Computed values

ZnGeSi2P4 [I-4] was studied in MACE-MPA-0 (machine-learned potential) (remark: doubtful: it relaxed to a cell whose proportions differ from the given one's by over 8%), where its average volume per atom equals 20.4 Å3/atom.
Within PET-OMAD-S+D3(BJ) (machine-learned potential), monoclinic In$_4$As$_3$Sb [Cm] is found to have an average volume per atom of 28.8 Å3/atom.
monoclinic Ni$_4$HCl [P2/m] was studied in PET-OMat-S (machine-learned potential), where its average volume per atom equals 12.1 Å3/atom.
Within PET-OMat-S (machine-learned potential), tetragonal TaNbGa$_6$ [P4/mmm] (+1.5% equibiaxial strain in (001)) is found to have an average volume per atom of 16.4 Å3/atom.
beta-tin Si (under uniaxial strain of -1.2% in the [110] direction) was studied in DFT-PBEsol, where its average volume per atom equals 14.9 Å3/atom. In the lab, unstrained Si (Fd-3m) shows a volume of 20.02 Å³/atom (298 K, diffraction).
epsilon-Ni$_3$N was studied in AM05, where its average volume per atom equals 9.4 Å3/atom.
orthorhombic HfMn$_6$Ga$_4$Al$_2$ [Immm] was studied in DFT-PBE, where its average volume per atom equals 13.9 Å3/atom.
rhombohedral In$_5$P$_2$As$_2$Sb [R3m] was studied in PBE+D3(BJ), where its average volume per atom equals 28.8 Å3/atom.